{"formula": "Pb2SiGe3", "sg": "Cm, #8", "case": "pressure: 6 GPa", "xc": "DFT-LDA", "density of states within about 0.2 eV of the Fermi level [states/eV per atom]": 0.038}
{"formula": "Ba2LaNbO6", "sg": "C2/m, #12", "xc": "HSE06 hybrid DFT", "theoretical smallest direct gap [eV]": 4.674}
{"formula": "SrO4", "sg": "P2/m", "xc": "DFT-LDA", "volume [Å³ per atom]": 14}
{"formula": "2H β-GaSe", "case": "under biaxial strain of -1% in the (10-10) plane", "xc": "HSE06+D3", "remark": "without LO-TO splitting", "highest zone-center phonon [cm⁻¹]": 315, "measured": "unstrained GaSe (hexagonal layered (beta), P63/mmc): highest zone-centre phonon 306.4 cm⁻¹ (single crystal, Raman scattering)"}
{"formula": "InGa3PSb3", "sg": "Cm, #8", "xc": "HSE06 hybrid DFT", "density of states within about 0.2 eV of the Fermi level [states/eV per atom]": 0.359}
{"formula": "In3Al2P4Sb", "sg": "Imm2, #44", "case": "+0.8% [100] uniaxial strain", "xc": "DFT-LDA", "theoretical band gap [eV]": 0.5}
{"formula": "HfNbCu2Si4", "sg": "P4mm, #99", "case": "cell parameters taken from TiNbCu2Si4", "xc": "r2SCAN meta-GGA", "phonon-limited resistivity at 300 K [μΩ cm]": 19}
{"formula": "orthorhombic LaYO3", "sg": "Pnma", "case": "-1.2% biaxial strain in the (001) plane", "xc": "mBEEF", "theoretical smallest direct gap [eV]": 4.874}
{"formula": "BaLiCuSi", "sg": "R3m, #160", "xc": "r2SCAN meta-GGA", "density [g/cm³]": 4.412, "mean distance to the nearest neighbour [Å]": 2.643, "lattice constant a [Å]": 4.307, "lattice constant c [Å]": 16.58, "mean distance from the Li site to its 6 nearest neighbours [Å]": 2.564}
{"formula": "BaO", "sg": "P63/mmc, #194", "case": "pressure: 6 GPa", "xc": "r2SCAN meta-GGA", "remark": "without LO-TO splitting", "highest zone-center phonon [cm⁻¹]": 295, "measured": "BaO (Fm-3m) at ambient pressure: highest zone-centre phonon 146 cm⁻¹ (infrared TO mode)"}
{"formula": "PbSiC", "sg": "P-3m1, #164", "xc": "HSE06 hybrid DFT", "lowest optical phonon at the zone centre (negative if imaginary) [cm⁻¹]": -27.93}
{"formula": "La4SnGe3", "sg": "Cm, #8", "case": "-3% biaxial strain parallel to (010), zero out-of-plane strain", "xc": "SCAN", "density of states within about 0.2 eV of the Fermi level [states/eV per atom]": 0.824}